| Compound | Space group | Case | experiment | Theory | Remark | Highest optical phonon frequency at Γ [1/cm] |
|---|---|---|---|---|---|---|
| Hf2GeSiO8 | C2/m | - | - | SevenNet-l3i5 (machine-learned potential) | without LO-TO splitting | 778 |
| wurtzite ZnS | P6₃mc, no. 186 | - | ZnS (F-43m): highest zone-centre phonon 277 cm⁻¹ (Raman scattering at room temperature) | MACE-MPA-0+D3(BJ) (machine-learned potential) | without LO-TO splitting | 332 |
| zincblende InP | - | - | highest zone-centre phonon 304 cm⁻¹ (at room temperature, by Raman scattering, on a single crystal) | PBE+D3 | without LO-TO splitting | 290 |
| GaSc₂Y₃N₆ | Cm, no. 8 | - | - | SevenNet-0 (machine-learned potential) | without LO-TO splitting | 608 |
| brookite TiO₂ | - | +3% biaxial strain in the (100) plane | unstrained TiO2 (rutile, P42/mnm): highest zone-centre phonon 826 cm⁻¹ (Raman) | rigid-ion Morse (force field) | without LO-TO splitting | 824 |
| tetragonal SiS₂ | - | -1.5% biaxial strain in the (001) plane | unstrained SiS2 (bulk chain structure of edge-sharing tetrahedra, Ibam): highest zone-centre phonon 630 cm⁻¹ (Raman) | PET-OMat-S (machine-learned potential) | without LO-TO splitting | 528 |
| MgZnIn4O8 | F-43m | - | - | SevenNet-l3i5 (machine-learned potential) | without LO-TO splitting | 559 |
| Zr₂TaSi₃C₆ | P3m1, no. 156 | - | - | PET-MAD-S 1.6 (machine-learned potential) | without LO-TO splitting | 843 |